According to GGA-PBEsol, Mn3Sb (Pm-3m) has a calculated E_g of 0.0 eV. According to HSE, ZrSSe (P3m1) (at the lattice parameters of SnSSe) has a calculated E_g of 1.2 eV. When unstrained ZrSSe (alloy, P-3m1) is measured, the band gap is 1.32 eV (optical absorption). At the PET-MAD-S 1.6+D3(BJ) (machine-learned potential) level, YInN2 (R-3m) shows a relative energy vs. P-3m1 ordering of -28.39 meV/atom. At the GGA-PBE level, Mg2AsBr (R3m) (under 2 GPa) shows a volume of 28 Å^3/atom. According to LAK, cubic hafnium dioxide (Fm-3m) has a ΔE relative to Pca21 of 73.91 meV/atom. At the GGA-PBEsol level, ZrTi9Ge6 (Amm2) (+1.6% (010) biaxial strain, out-of-plane dimension fixed) shows an average distance from each atom to its closest neighbor of 2.609 Å, a minimum distance from Zr to its nearest neighbors of 2.670 Å and a longest Zr–X distance (X = first-shell neighbor) of 3.250 Å. At the RPBE level, pyrochlore-type lanthanum zirconate (remark: doubtful) shows a direction-averaged hole mass m_h (harmonic mean) of 0.819 m0. According to r²SCAN, In4AlGaN6 (Cm) has a unit-cell parameter a of 12.59 Å, a cell parameter along the b axis of 3.391 Å, a lattice parameter c of 8.066 Å, a density ρ of 6.386 g/cm^3, an average distance from each atom to its closest neighbor of 2.015 Å and a β (conventional cell) of 104.8 degrees. At the rev-vdW-DF2 level, a sheet of SnGeSb4Te8 shows an electron effective mass of 0.10 m0. According to r²SCAN, SrZrO3 (Pnma) (-1% uniaxial strain along [010]) has a ΔE vs. the undeformed cell of 1.149 meV/atom and a uniaxial normal stress (compression negative) of -2.481 GPa. At the GGA-PBE level, clinopyroxene magnesium metagermanate (under 3 GPa) shows a volume of 11 Å^3/atom. Experiment gives MgGeO3 (C2/c) at ambient pressure a volume of 10.88 Å³/atom (293 K, diffraction). At the DFT-LDA level, sodium gallate (P3m1) (at the lattice parameters of CuGaO2) shows an average distance from each atom to its closest neighbor of 1.833 Å and an average of the 4 shortest interatomic distances from the Na site of 2.038 Å. At the HSE level, NiHgF3 (Pm-3m) (spins alternating (111) planes) shows a net magnetic moment μ of 0.0 μB/atom. According to PBE+U, NaNiTiO4 (Imma) has a net magnetic moment μ of 0.1 μB/atom. According to r²SCAN, Sn2CTe6 (C222) (at 2 GPa) has a calculated E_g of 0.3 eV. At the PET-OMat-S (machine-learned potential) level, Li2VCo3O8 (R3m) shows a bulk elastic modulus of 126 GPa.